## β-V2O5 (P21/m)
PBEsol, with the gap widened to HSE06's results
high-frequency dielectric constant with the band gap corrected to the HSE06 value: 5.4
static relative permittivity εr with the bandgap opened to match HSE06: 28.8

## CdZn₂(CN₂)₃ (F222, orthorhombic)
DFT (r2SCAN) results
magnetic moment: 0.00 μ_B/atom

## Na₂CdSnTe₄ (sodium cadmium tin telluride) (I-42m, tetragonal)
HSE06+D3 results
formation energy per atom: -0.52 eV/atom

## Ag3Au3Ge10P12 (R3m)
r2SCAN+rVV10 results
mean atomic volume: 19.4 A^3/atom

## Fe₂Se₃S (Pmn2₁, orthorhombic)
r2SCAN+rVV10 results
D_calc: 6.78 g cm⁻³
energy relative to the most stable decomposition products: 21 meV atom⁻¹
cohesive energy of the solid: 3.88 eV/atom

## Cu₄Sn intermetallic (R-3m, rhombohedral)
r2SCAN+rVV10 results
computed bandgap: 0.00 eV

## BeGa₂GeN₄ (Pmn2₁, orthorhombic)
DFT (r2SCAN) results
D_calc: 5.60 g cm⁻³
energy relative to the most stable decomposition products: 19 meV atom⁻¹
cohesive energy of the solid: 4.75 eV/atom

## Pr₂SnSb₄ (praseodymium tin antimonide) (Immm, orthorhombic)
DFT (r2SCAN) results
D_calc: 6.75 g cm⁻³
energy relative to the most stable decomposition products: 100 meV atom⁻¹
N(EF): 0.30 per eV per atom

## orthorhombic CdP₂
strained cells' levels (r2SCAN, without spin-orbit coupling) results
CBM deformation potential E_def: 0.9 eV

## Y4Sb3Te5 (Pmm2)
r2SCAN+rVV10 results
modulus of rigidity: 37 GPa
modulus of elasticity in tension: 94 GPa

## Hg₂TaNbO₆ (mercury tantalum niobium oxide) (Ima2, orthorhombic)
DFT (r2SCAN) results
formation energy per atom: -2.21 eV/atom

## Li₄Pt intermetallic (I4/m, tetragonal)
DFT (r2SCAN) results
bulk modulus B0: 39 GPa

## Dy2RhCu (Fm-3m)
phonons alone in r2SCAN, at 300 K results
electron mean free path λ at 300 K (r2SCAN): 6.8 nm

## KBiO₂ (potassium bismuth oxide) (C2/c, monoclinic)
r2SCAN+rVV10 results
mean atomic volume: 18.4 A^3/atom
observed: volume = 18.92 Å³/atom (diffraction)

## BeV₄Se₈ (beryllium vanadium selenide) (F-43m, cubic)
DFT (r2SCAN) results
bulk modulus B0: 68 GPa

## ZnGa₂ON₂ (P3m1, trigonal)
r2SCAN+rVV10 results
computed bandgap: 1.26 eV

## BiPd₃Te₂ (bismuth palladium telluride) (P6₃/mmc, hexagonal)
r2SCAN+rVV10 results
D_calc: 9.96 g cm⁻³
energy relative to the most stable decomposition products: 12 meV atom⁻¹
cohesive energy of the solid: 3.82 eV/atom
N(EF): 0.45 per eV per atom

## Al2MoO6 (P42/mnm)
r2SCAN+U results
bulk modulus B0: 235 GPa

## ScNiZnSn intermetallic (F-43m, cubic)
DFT (r2SCAN) results
r2SCAN electron-phonon resistivity at 300 K in the lowest-resistivity direction: 33.30 μΩ cm
resistivity anisotropy ρ_max/ρ_min (r2SCAN): 1.00
phonon-limited resistivity at 77 K from the Ziman formula (r2SCAN): 7.14 μΩ cm
r2SCAN phonon-limited TCR at 300 K: 0.344 % per K
r2SCAN Drude scattering time τ at 300 K: 5.2 fs
plasma energy ħω_p (r2SCAN): 5.33 eV

## LuInN₂ (lutetium indium nitride) (R-3m, rhombohedral)
hybrid DFT (HSE06) results
computed bandgap: 2.58 eV

## HfZrCu2 (P1)
DFT (r2SCAN) results
mean atomic volume: 17.0 A^3/atom

## Na₃As (sodium arsenide) (Fm-3m, cubic), temperature: 600, bands: hse06, doping: 21
Boltzmann transport with scattering in proportion to the density of states (r2SCAN's bands fitted to HSE06's, with spin-orbit coupling) results
Seebeck coefficient at 600 K and a hole concentration of 10²¹ cm⁻³ with a scattering rate proportional to the density of states: 91 uV/K

## Cs₂SnBrCl₅ (I4mm, tetragonal)
DFT (r2SCAN) results
formation energy per atom: -1.74 eV/atom

## GeSi₇O₁₆ (P3₁21, trigonal)
DFT (r2SCAN) results
cutoff MFP giving half of the total lattice thermal conductivity at 300 K by the BTE with the r2SCAN meta-GGA: 17.3 nm
lattice contribution to the thermal conductivity at 300 K (directional average, single isotope per element, r2SCAN + BTE): 3.68 W/mK
4ph scattering rate Γ_4ph normalised by the total rate for heat-carrying modes at 300 K (BTE with r2SCAN force constants): 34.0 %